- GaSm₃O₆ (Cmc2₁, no. 36): r2SCAN meta-GGA ε∞ 3.97, lowest optical phonon frequency at Γ 72 cm-1, maximum phonon frequency ω_max at Γ (with NAC) 668 cm-1, mean polar phonon frequency 230 cm-1
- BeZn₄S₅(120) surface (I4̄, no. 82): r2SCAN meta-GGA ionization potential 6.4 eV
- RbAs (P2₁2₁2₁, no. 19): r2SCAN with independent particles and HSE06's gap, where absorption reaches 1 per μm threshold energy hν for an absorption coefficient of 1 per micron 1.27 eV
- GaPd₃Y₄ (Pmm2, no. 25): r2SCAN meta-GGA V/N 23 Å3/atom
- Al₂CuLiS₄ (I4̄, no. 82): HSE06 hybrid DFT theoretical lowest direct bandgap 3.63 eV
- Ga₂Ca₂O₅(110) surface (Pbca, no. 61): r2SCAN meta-GGA surface energy 1.3 J m⁻²
- LaSr₄Te₅ (I4/m, no. 87): r2SCAN+rVV10, from the optical spectrum intraband plasma frequency 2.44 eV
- chalcopyrite MgGeAs₂: DD-RSH-CAM with spin-orbit coupling theoretical Eg^dir − Eg (DD-RSH-CAM) 0.00 eV
- Pr₄SiSe₃ (I4/mmm, no. 139): r2SCAN+rVV10 mass per unit volume 6.27 g cm⁻³, formation energy ΔEcp relative to the most competing phases -5 meV per atom, electronic DOS g(EF) 0.35 per eV per atom
- Pb₂La₄O (I4/mmm, no. 139): r2SCAN meta-GGA average interband ε2 from 800 to 2500 nm 20.4, ⟨σ_abs⟩/V over the 700–1350 nm band for a small sphere in H₂O 6.4 μm² per μm³, ⟨σ_abs⟩/V over the 400–700 nm band for a small sphere in H₂O 16.1 μm² per μm³
- ZnNi₆Mn (P4/mmm, no. 123): phonons alone in PBEsol, with the spins held in order, at 300 K electronic mean free path ℓ (300 K, phonon scattering only) 19.9 nm, resistivity due to electron-phonon scattering at room temperature 6.72 μΩ·cm
- TaMgLaSrO₆ (Pc, no. 7): r2SCAN meta-GGA E_form -3.4 eV atom⁻¹
- CrPb₂O₅ (C2/m, no. 12), carriers: holes: HSE06 with spin-orbit coupling where it matters, averaged at 300 K, over all directions average effective mass of holes with the HSE06 hybrid functional 1.78 m_0
- Ba2S3 (I41md): r2SCAN meta-GGA E_form -1.9 eV atom⁻¹
- Fe2VAl (Fm-3m): r2SCAN meta-GGA modulus of rigidity (G) 164 GPa, Young's modulus E 400 GPa
- Cd₅Ag₅La₂ (Pmmm, no. 47): r2SCAN with the coupling to phonons γ (r2SCAN, with SOC correction if any) 22.93 mJ/(mol K²)
- V₂Ca₃O₈ (Cmce, no. 64): r2SCAN0 net spin moment 0.0 μB per atom
- SmAlH6 (R-3m): r2SCAN meta-GGA electronic dielectric permittivity εel (r2SCAN meta-GGA) 6.15
- In₃Pd₄Sr₂ (Cmce, no. 64): r2SCAN meta-GGA electrical resistivity at 300 K 34 μΩ·cm
- GaIrO4 (I41md): r2SCAN meta-GGA V/N 10 Å3/atom
- ZrCoH3 (Cmcm), wavelength: 633, thickness: 10: r2SCAN meta-GGA minimum plasma energy over polarizations 1.47 eV, ratio of the two largest principal plasma energies (smaller/larger) 0.87, reflectance at 633 nm 47 %, plasmonic figure of merit −ε′/ε″ at 633 nm 0.00, L* 74, CIELAB red–green component 0.00
- Ba3Zn2P4 (C2/m): r2SCAN+rVV10 E_form -1.0 eV atom⁻¹
- Cu₄SrAs₂ (R3̄m, no. 166): r2SCAN meta-GGA V/N 17 Å3/atom [lab value: volume = 17.08 Å³/atom (diffraction)]
- D019 SnNi₃: r2SCAN meta-GGA B0 187 GPa
- SbS₂ (C2/m, no. 12): HSE06 with spin-orbit coupling theoretical VBM–CBM gap 1.7 eV
- Zn₄SeS₃ (P4̄3m, no. 215): HSE06 hybrid DFT theoretical VBM–CBM gap 3.0 eV
- Al₄FeSc₂Si₂ (I4/mmm, no. 139): r2SCAN meta-GGA V/N 17 Å3/atom
- SnMg₂SiN₄ (I4̄2m, no. 121): r2SCAN+rVV10 mass per unit volume 4.35 g cm⁻³, formation energy ΔEcp relative to the most competing phases 72 meV per atom, cohesive energy 4.81 eV atom⁻¹
- W₂SbAs₃O₁₂ (Pm, no. 6): r2SCAN meta-GGA B0 62 GPa
- MnNi₂Te₃ (P2₁/m, no. 11): r2SCAN+rVV10 ratio of the two largest principal plasma energies (smaller/larger) 0.65, solar absorption efficiency of a flat surface 53 %, visible light transmittance of a film 10 nm thick 39 %, plasmonic figure of merit −ε′/ε″ at 633 nm 0.00, reflectance at 633 nm 38 %, polarization-dependent reflectance difference (633 nm) 15 points
- CsAgSe₂O₈ (C2/m, no. 12): strained cells' stresses (r2SCAN) longitudinal elastic modulus (AMSET input) 42 GPa
- MoSeS (P-3m1): r2SCAN+D4 theoretical lowest direct bandgap 1.64 eV